DFT results

| Crystal | Symmetry | System | Theory | Remark | Result | measured |
|---|---|---|---|---|---|---|
| NdRe2Ge2 | Imma | - | r2SCAN meta-GGA | - | formation energy -0.46 eV/atom | - |
| rhombohedral LiAsF₆ (lithium hexafluoroarsenate) | R3̄ | - | r2SCAN+rVV10 | - | modulus of rigidity 25 GPa; modulus of elasticity in tension 59 GPa | - |
| popovite (Cu₅O₂(AsO₄)₂) | - | temperature: 300, mass of: As, mass: 28.1 | Boltzmann equation in r2SCAN+U, with As's mass set to 28.1 | - | mean phonon Γ/ω at 300 K (r2SCAN+U BTE, atomic mass of one species altered) 3.96 %; interband tunnelling share of the lattice thermal conductivity at 300 K (Boltzmann equation, r²SCAN+U, modified mass for one element) 16.33 %; four-phonon scattering fraction for heat-carrying phonons at 300 K (BTE, r2SCAN+U, one element's mass changed) 23.4 %; phonon MFP at 50% κ_L accumulation at 300 K from the r2SCAN+U BTE with the atomic mass of one element modified 27.4 nm | - |
| monoclinic Zr₂Mo₂C₃ | C2/m | - | phonons alone in r2SCAN, at 300 K | - | electron mean free path at 300 K 5.2 nm; electron-phonon resistivity ρ_e-ph at T = 300 K 31.83 μΩ·cm | - |
| antiperovskite Co₃InN | - | - | r2SCAN meta-GGA | - | formation energy 0.00 eV/atom | - |
| trirutile Cr₂MoO₆ | - | temperature: 300 | Boltzmann equation in r2SCAN+U | without scattering by spins | r2SCAN+U direction-averaged lattice thermal conductivity κ_L at 300 K 23.3 W m-1 K-1; minimum over directions of the lattice thermal conductivity κ_l at 300 K from Boltzmann transport using r2SCAN with a Hubbard U correction 22.47 W m-1 K-1; lattice thermal conductivity anisotropy κ_max/κ_min at 300 K (r2SCAN+U, BTE) 1.11 | - |
| orthorhombic Ga₅N₃S₃ | Pmm2 | - | r2SCAN+rVV10 | - | modulus of rigidity 68 GPa; modulus of elasticity in tension 170 GPa | - |
| CaFe₄Sb₁₂ skutterudite | - | - | r2SCAN meta-GGA | - | K_0 74 GPa | bulk modulus 87 GPa (filled skutterudite, 300 K, high-pressure synchrotron powder XRD) |
| Sr8Ni | Fm-3m | (331) surface | r2SCAN meta-GGA | - | surface formation energy 0.36 J m-2 | - |
| CoSb2-type iridium pernitride | - | - | Boltzmann equation in the hybrid HSE06 | - | relative weight of the Wigner coherence term in κ_lat at 300 K (BTE with the HSE06 hybrid functional) 0.05 %; lattice thermal conductivity anisotropy κ_max/κ_min at 300 K (HSE06) 1.22; κ_L along the lowest-κ_L direction (HSE06, 300 K) 163.54 W m-1 K-1; mean relative phonon linewidth at 300 K (HSE06) 0.2 %; average lattice thermal conductivity at 300 K from the Boltzmann transport equation (HSE06) 180.65 W m-1 K-1 | - |
| monoclinic Na₂TeO₃ (disodium tellurite) | P2₁/c | - | Meep, on r2SCAN with the gap of HSE06 | - | zone efficiency of a planar lens at 365 nm 53.7 % | - |
| tetragonal GaSiO₃ | I4₁/a | - | HSE06 hybrid DFT | - | theoretical lowest direct bandgap 4.46 eV | - |